Calculated properties

Ca6RuGa2 in P-62m by r2SCAN => slope of ln(magnetic moment) vs. ln(volume) 6.15, B 35.4 GPa
CrPSe$_4$ in C2/m by r²SCAN+rVV10 => average Cr Bader charge 1.24 e, average P Bader charge 0.51 e, average Se Bader charge -0.44 e
LaPtAs in P63/mmc by r2SCAN => absorption cross section per unit volume of a small sphere in water from 400 to 700 nm 12 μm²/μm³, absorption cross section per unit volume of a small sphere in water from 700 to 1350 nm 5.3 μm²/μm³
Sc10Sn3Bi3 in P-62m by r2SCAN => saturation magnetization 0.12 T, spin polarization at the Fermi level 7 %
Ba$_2$Pd$_6$SnAs in R$\bar{3}$m by r2SCAN => number of electrons in occupied 5p states per Sn atom 3.0, normalized first moment of the occupied Sn 5p projected density of states about E$_F$ -3.05 eV, number of electrons in occupied 4s states per As atom 1.5, normalized first moment of the occupied As 4s projected density of states about E$_F$ -12.24 eV, number of electrons in occupied 4p states per As atom 3.8, normalized first moment of the occupied As 4p projected density of states about E$_F$ -4.06 eV
FrCuUSe$_3$ in Cmcm by r²SCAN+rVV10 => m$_e$* (DOS) 3.7 mₑ, N$_c$ at room temperature 1.8e+20 cm^-3, E(next same-spin CB) − E(lowest CB) 0.11 eV, exchange splitting between the conduction band minima of the two spin channels 0.98 eV, hole effective mass 6.0 mₑ, DOS effective mass m*$_{DOS}$ (holes) 4.7 mₑ
KNb$_4$O$_6$ in P4/mmm by r2SCAN => L* value 69, CIE 1976 a* coordinate 3, CIELAB b* (+ yellow, − blue) 1, CIE 1976 a,b chroma 3
Ti$_4$Cu$_3$Zn$_2$ in C2/m by r2SCAN => slope of ln(magnetic moment) vs. ln(volume) 1.23, B 124 GPa
SnSb$_7$ in Pm by r²SCAN+rVV10 => intraband plasma frequency 3.89 eV, Fermi-surface rms average of v$_F$ 8.24 ×10⁵ m/s, ρλ 28.3 ×10⁻¹⁶ Ω m², minimum plasma frequency 3.15 eV, highest plasma frequency ω$_p$ in any direction 4.41 eV, best-axis ρλ 23.3 ×10⁻¹⁶ Ω m²
SrGe$_3$S$_4$ in Pm by r2SCAN => ratio of bulk to shear moduli (K/G) 1.53, longitudinal speed of sound 4.31 km/s, v$_t$ 2.55 km/s, average sound velocity 2.82 km/s, Debye temperature (Θ$_D$) 298 K, minimum lattice thermal conductivity κ$_{min}$ 0.66 W/m-K
BaCaZn$_2$Si$_2$ in P$\bar{3}$m1 by r2SCAN => spectral reflectance R(λ) at 450 nm 36 %, spectral reflectance R(λ) at 550 nm 48 %, spectral reflectance R(λ) at 633 nm 47 %, spectral reflectance R(λ) at 650 nm 48 %
In$_3$AsTe$_3$ in Cm by r²SCAN+rVV10 => energy separation ΔE to the next valence band 0.63 eV
FeRh4In3 in P4/mmm by r2SCAN => mean Fe Bader volume 10.5 Å3, mean Rh Bader volume 17.6 Å3, mean In Bader volume 14.9 Å3
La$_4$RuTe$_3$ in P2/c by r²SCAN+rVV10 => mean La Bader volume 24.4 Å3, mean Ru Bader volume 34.4 Å3, mean Te Bader volume 43.6 Å3
InTe in P6$_3$/mmc by HSE06 => calculated bandgap 1.0 eV [lab value: InTe (P63/mmc): band gap = 2.1 eV (film, 1 layer, scanning tunnelling spectroscopy)]
Ca2GaAl7 in P4mm by r2SCAN => L* value 82, CIE 1976 a* coordinate 1, CIELAB b* (+ yellow, − blue) -3, CIE 1976 a,b chroma 3